Simulation summary

PET-OMAD-S (machine-learned potential) gives aluminum arsenate (Cmmm) a Voigt–Reuss–Hill shear modulus of 139.6 GPa, an E$_{Hill}$ of 344.9 GPa, a polycrystalline Poisson's ratio ν (Hill average) of 0.235, a polycrystalline longitudinal elastic wave velocity v$_l$ of 8.989 km s⁻¹, a transverse wave speed c$_T$ in a polycrystalline solid of 5.289 km s⁻¹ and an elastic Debye temperature θ$_D$ of 832.9 K. DFT (PBEsol) predicts that InCsS$_2$ (R$\bar{3}$m) (remark: without LO-TO splitting) has a top zone-centre optical mode of 277 1/cm. SOGGA gives Al$_3$InP$_3$Sb (R3m) a volume per atom of 23.5 Å^3/atom. MACE-MPA-0 (machine-learned potential) predicts that CdPb$_4$Se$_2$Te$_3$ (R3m) (remark: without LO-TO splitting) has a top zone-centre optical mode of 147 1/cm. DFT (PBEsol) predicts that AgPbO$_2$ (P4/mmm) has a volume per atom of 14.9 Å^3/atom. DFT (PBEsol) predicts that Ag2Ga2Te3S (C2) has a ΔE$_f$ of -0.28 eV atom⁻¹. MACE-MPA-0 (machine-learned potential) gives delafossite CuLaO$_2$ (uniaxial ε_[11$\bar{2}$0] = +3%, ε$_⊥$ = 0) a lowest optical phonon frequency at Γ (imaginary shown as negative) of 102.6 1/cm. DFT (r2SCAN) predicts that Hf$_3$CN$_2$ (P$\bar{6}$2m) (at the lattice parameters of Nb$_3$CN$_2$) has a calculated bandgap energy of 0.00 eV. DFT (r2SCAN) predicts that ZnIn2SiO6 (R3) (remark: without LO-TO splitting) has a top zone-centre optical mode of 712 1/cm. SevenNet-l3i5 (machine-learned potential) gives In4GaAs5 (Imm2) a K$_0$ of 51 GPa. SOGGA11 predicts that In4AlPAs4 (Imm2) has a volume per atom of 27.0 Å^3/atom. DFT (PBEsol) gives AlB$_2$N$_2$P (I$\bar{4}$m2) (-1.5% uniaxial deformation along [110]) (remark: doubtful) a c-axis lattice thermal conductivity at room temperature of 62.28 W/(m·K). DFT-LDA predicts that Na2MgHgF6 (R3) (-1% uniaxial strain along [1-100]) has a calculated direct band gap of 3.218 eV. mBEEF predicts that CdMg$_3$Ge$_8$ (R$\bar{3}$m) has a calculated bandgap energy of 0.00 eV. Experiment gives AlBiO3 (R3c) a = 5.375, c = 13.391 Å (powder) and a density of 8.201 g/cm³ (perovskite, from unit-cell volume). DFT (r2SCAN) predicts that rhombohedral AlBiO$_3$ (R3c) has a lattice constant a of 5.369 Å, a cell length c of 13.32 Å, a crystallographic density D$_x$ of 8.504 g/cm3 and a nearest-neighbor distance averaged over all atoms of 1.961 Å. hybrid DFT (HSE06) predicts that AlWTiC (P$\bar{3}$m1) (remark: without LO-TO splitting) has a top zone-centre optical mode of 702 1/cm. AM05 gives Mg$_4$Au (I4/mmm) a volume per atom of 19.9 Å^3/atom. r²SCAN+rVV10 predicts that NiCuMoTi$_3$ (I4/mmm) has a density of states within about 0.4 eV of the Fermi energy of 1.037 states/eV per atom. hybrid DFT (HSE06) gives MgBe$_3$SeTe$_3$ (R3m) (-0.8% uniaxial deformation along [0001]) (remark: without LO-TO splitting) a top zone-centre optical mode of 548 1/cm. r²SCAN+rVV10 gives boron nitride (Fmm2) (under 0.5 GPa) a longest N–neighbour distance in the first coordination sphere of 1.444 Å and a (V − V$_0$)/V$_0$ of -1.231 %. mBJ predicts that Al$_2$BAs$_3$ (I$\bar{4}$m2) (at the lattice parameters of Al$_2$BP$_3$) has a calculated bandgap energy of 1.21 eV. DFT-LDA gives VZrSi$_2$O$_7$ (C2) a calculated bandgap energy of 0.51 eV. DFT-LDA predicts that NbS$_2$IBr (P$\bar{1}$) (remark: doubtful: it includes the strain energy of another functional's geometry) has a ΔE$_f$ of -1.06 eV atom⁻¹. PET-OMAD-S (machine-learned potential) gives Zn$_2$CdMgS$_4$ (P$\bar{4}$2m) (+1% (001) biaxial strain) a strain energy per atom of 0.876 meV atom⁻¹ and a mean in-plane stress σ$_∥$ (positive = tensile) of 0.655 GPa.